First-principles data

| Formula | Symmetry | Case | Method | Remark | Result | experiment |
|---|---|---|---|---|---|---|
| TaZrWMo | F-43m, no. 216 | - | TM | - | enthalpy of formation 0.04 eV per atom | - |
| CaMgSeS | Amm2, no. 38 | - | LDA | - | enthalpy of formation -1.73 eV per atom | - |
| Ba2La4SO7 | R3m, no. 160 | ε_biax = +4.5% in the (0001) plane | r2SCAN | - | cell volume per atom 22.9 Å3/atom | - |
| VBiO5 | C2/c, no. 15 | - | PET-OMAD-S (machine-learned potential) | without LO-TO splitting | highest optical phonon frequency at Γ 870 cm-1 | - |
| Y3NiLi2Al3 | P-62m, no. 189 | fixed Y3NiZn2Al3 cell | r2SCAN | doubtful: a missing or small moment may come from starting with too little spin, or none | DOS within ~0.2 eV of E_F 0.874 states/eV per atom | - |
| MgCaGe2P4 | I-4, no. 82 | - | PET-OMat-S (machine-learned potential) | - | enthalpy of formation -0.38 eV per atom | - |
| K2CdTiO4 | I-4, no. 82 | - | G0W0+BSE | - | binding energy E_bind of the lowest momentum-direct exciton 0.916 eV; energy of the lowest optically active exciton 4.659 eV; index of refraction at 589 nm (excitons included) 1.855 | - |
| PtCu2Al2 | Cm, no. 8 | - | EAM (force field) | - | cell volume per atom 13.8 Å3/atom | - |
| ScAuPb | F-43m, no. 216 | - | PET-MAD-S 1.6 (machine-learned potential) | - | Hill-averaged shear modulus G_H 33.03 GPa; modulus of elasticity (Hill average) 87.41 GPa; C11 116.3 GPa; C12 65.42 GPa; C44 39.31 GPa; ν (Hill average) 0.323 | - |
| Ga4Al2BSb7 | R3m, no. 160 | - | PBEsol | without LO-TO splitting | highest optical phonon frequency at Γ 541 cm-1 | - |
| CN | Pnnm, no. 58 | ε_biax = -0.5% in the (010) plane | r2SCAN | - | length of lattice vector a 3.918 Å; lattice parameter b 5.310 Å; unit cell dimension c 2.355 Å; volumetric mass density 3.528 g/cm³; average nearest-neighbor distance 1.423 Å; min. N–1NN distance 1.423 Å | CN (Pnnm): a = 3.935 Å (single crystal, synchrotron single-crystal XRD, on the paper's own axes) |
| Ta2Nb7 | C2/m, no. 12 | - | WC | - | DOS within ~0.4 eV of E_F 1.414 states/eV per atom | - |
| Zr2PtPdSi2 | Pmn2_1, no. 31 | - | PBEsol | - | Hill-averaged shear modulus G_H 105.4 GPa; modulus of elasticity (Hill average) 266.6 GPa; ν (Hill average) 0.264; v_L (polycrystal) 5.947 km/s; aggregate shear-wave velocity V_S 3.367 km/s; Debye temperature (elastic) 441.7 K | - |
| ordered In0.4Ga0.4Al0.2P | I-4m2, no. 119 | fixed In2Ga2AlAs5 cell | PET-OMAD-S (machine-learned potential) | without LO-TO splitting | highest optical phonon frequency at Γ 384 cm-1 | - |
| Ti2Si2O7 | C2/m, no. 12 | - | MACE-MPA-0 (machine-learned potential) | - | enthalpy of formation -2.92 eV per atom | - |
| Tl2SCl6 | Immm, no. 71 | - | r2SCAN | doubtful | directionally averaged hole effective mass (harmonic mean) 1.988 m_e | - |
| ZrNbSi2 | P2_1/m, no. 11 | - | r2SCAN | - | cell volume per atom 16.4 Å3/atom | - |
| Ru3Ni2 | Cmmm, no. 65 | - | optB86b-vdW | doubtful: it includes the strain energy of another functional's geometry | enthalpy of formation 0.15 eV per atom | - |
| TaVIr2 | I-4m2, no. 119 | - | r2SCAN+rVV10 | - | DOS within ~0.2 eV of E_F 0.741 states/eV per atom; Fermi velocity averaged over the Fermi surface 3.582 10⁵ m/s | - |
| Hf4N | Pm-3m, no. 221 | uniaxial [001] strain of -1.5% | HSE06 | - | minimum optical phonon frequency ω_min at the Γ point (imaginary modes negative) 82.63 cm-1 | - |
| Sn3Pb3Si2 | P3m1, no. 156 | - | PBEsol | - | minimum optical phonon frequency ω_min at the Γ point (imaginary modes negative) 17.82 cm-1 | - |
| Ba10CaLa | I4/mmm, no. 139 | ε_biax = +1% in the (100) plane | r2SCAN | without LO-TO splitting | highest optical phonon frequency at Γ 108 cm-1 | - |
| InGa2Al2P5 | Cm | - | PET-OMat-S (machine-learned potential) | - | Hill-averaged shear modulus G_H 43.55 GPa; modulus of elasticity (Hill average) 109.3 GPa; ν (Hill average) 0.254; empirical Vickers hardness estimate 6.577 GPa; v_L (polycrystal) 6.131 km/s; aggregate shear-wave velocity V_S 3.519 km/s | - |
| K2SeS | P63mc | +3% biaxial strain in the (0001) plane | PBEsol | without LO-TO splitting | highest optical phonon frequency at Γ 357 cm-1 | - |